At the RS-DDH level, C7H4Br2S (P21/m) shows a calculated minimum vertical band gap of 2.989 eV. According to DD-RSH-CAM, triclinic C$_{14}$H$_{14}$N$_4$O$_6$ (#2) (at 1 gigapascals) has a calculated minimum vertical band gap of 5.931 eV. According to DFT (r2SCAN), tetragonal ordered ZnS$_{0.75}$Se$_{0.25}$ (#115) has a calculated minimum vertical band gap of 2.429 eV. At the hybrid DFT (HSE06) level, RuSe2 (Pa-3) shows a calculated minimum vertical band gap of 1.419 eV. According to hybrid DFT (HSE06), orthorhombic Hf$_4$BaO$_9$ (#59) has a calculated minimum vertical band gap of 6.171 eV. At the HSE06+D3(BJ) level, monoclinic C$_8$H$_7$NO$_2$ (#4) (at 1 gigapascals) shows a calculated minimum vertical band gap of 3.586 eV. According to hybrid DFT (HSE06), Cs2ScI5 (P4/mmm) (+1.5% uniaxial strain along [001]) has a calculated minimum vertical band gap of 3.131 eV, an energy difference ΔE with respect to the unstrained lattice of 0.944 meV per atom and a tension-positive uniaxial stress of 0.392 GPa. At the DD-r²SCANH level, Sb2S3 (P21/m) shows a calculated minimum vertical band gap of 1.660 eV. When Sb2S3 (Pnma) is measured, the smallest direct gap is 1.72 eV (single crystal, direct, optical absorption). According to BLYP, Cs2SiF2Br2Cl2 (Fmmm) has a calculated minimum vertical band gap of 4.122 eV. At the M06-SX level, Sr2CuInO3S (P4/nmm) shows a calculated minimum vertical band gap of 2.368 eV and a median energy of optical excitations of 8.350 eV. Experiment gives it a band gap of 2.29 eV (powder, diffuse reflectance). According to HLE17, monoclinic ScBi$_2$S$_4$I (#12) has a calculated minimum vertical band gap of 1.798 eV. According to hybrid DFT (HSE06), monoclinic Zn$_2$MgCd$_3$Se$_5$Te (#8) ([100]–[010] shear strain: +1.5%) has a calculated minimum vertical band gap of 1.858 eV, an energy difference ΔE with respect to the unstrained lattice of 0.275 meV per atom and a shear component of the stress tensor of 0.213 GPa. At the DFT (r2SCAN) level, rhombohedral WLu$_6$O$_{12}$ (#148) shows a calculated minimum vertical band gap of 3.101 eV. According to hybrid DFT (HSE06), Rb4Ta3NbO12 (Im-3m) (on the lattice of K4Ta3NbO12) has a calculated minimum vertical band gap of 3.335 eV. At the hybrid DFT (HSE06) level, monoclinic ordered Cu$_2$Zn$_{0.5}$Hg$_{0.5}$SnSe$_3$Te (#8) ([010] axis strained uniaxially by +3%) shows a calculated minimum vertical band gap of 0.370 eV. At the DD-PBE0 level, Pb3Sb2O8 (C2/m) (+3% biaxial strain in the (001) plane) shows a calculated minimum vertical band gap of 3.469 eV. According to HSE12s, tetragonal magnesium boron nitride (#123) (+1.5% axial strain along [001] at fixed cross-section) has a calculated minimum vertical band gap of 1.755 eV. At the TASK level, orthorhombic ordered Mg$_{0.25}$Cd$_{0.25}$Zn$_{0.25}$Hg$_{0.25}$Te (#25) (+2% axial strain along [010] at fixed cross-section) shows a calculated minimum vertical band gap of 1.634 eV. According to hybrid DFT (HSE06), monoclinic Al$_3$Ga$_3$ScN$_7$ (#8) ([010] axis strained uniaxially by -4.5%) has a calculated minimum vertical band gap of 3.958 eV. According to hybrid DFT (HSE06), tetragonal CdCuAgSiS$_4$ (#82) has a calculated minimum vertical band gap of 2.178 eV and a hole eff. mass (directional harmonic avg.) of 0.585 m_e. At the HSE03 level, monoclinic ScLaH$_2$I$_4$ (#12) shows a calculated minimum vertical band gap of 3.095 eV and a hole eff. mass (directional harmonic avg.) of 1.378 m_e. According to rev-vdW-DF2, rhombohedral ordered In$_{0.5}$Ga$_{0.5}$S$_{0.75}$Se$_{0.25}$ (#160) has a calculated minimum vertical band gap of 0.655 eV. According to WC, tetragonal TaAg$_2$LiSe$_4$ (#111) has a calculated minimum vertical band gap of 1.623 eV. According to GW (G0W0@HSE06), monoclinic TlKO (#12) ([010] axis strained uniaxially by -3.6%) has a calculated minimum vertical band gap of 3.129 eV. According to hybrid DFT (HSE06), Cs2HgSnS4 (C2) has a calculated minimum vertical band gap of 2.883 eV and a hole eff. mass (directional harmonic avg.) of 2.344 m_e. According to hybrid DFT (HSE06), NaAu3HfTe4 (P-43m) (+1.2% biaxial strain in the (001) plane) has a calculated minimum vertical band gap of 1.632 eV, a hole eff. mass (directional harmonic avg.) of 0.352 m_e, an energy difference ΔE with respect to the unstrained lattice of 1.281 meV per atom and an average in-plane normal stress (+ tensile, − compressive) of 0.572 GPa. At the r²SCAN+D3(BJ) level, BiSbP2Te6 (Cm) (-1.5% biaxial strain in the (100) plane) shows a calculated minimum vertical band gap of 0.409 eV. At the DFT (PBEsol) level, trigonal ordered HgPbS$_{0.5}$Se$_{1.5}$ (#156) shows a calculated minimum vertical band gap of 0.290 eV. At the N12 level, orthorhombic Rb$_2$KCs$_3$O$_6$ (#44) ((001) in-plane biaxial strain of +2.4%) shows a calculated minimum vertical band gap of 1.995 eV. At the HSE06+D3(BJ) level, monoclinic C$_3$H$_3$IN$_2$O$_3$ (#11) (at 3 gigapascals) shows a calculated minimum vertical band gap of 3.466 eV. According to GW (G0W0@r²SCAN), rhombohedral silver thiogallate (#166) ([11$\bar{2}$0]–[1$\bar{1}$00] shear strain: +2.25%) has a calculated minimum vertical band gap of 2.408 eV. Measurements on unstrained AgGaS2 (I-42d) find a band gap of 2.7 eV. At the DFT (PBEsol) level, Na3Mn2SbO6 (C2/m) shows a calculated minimum vertical band gap of 0.225 eV.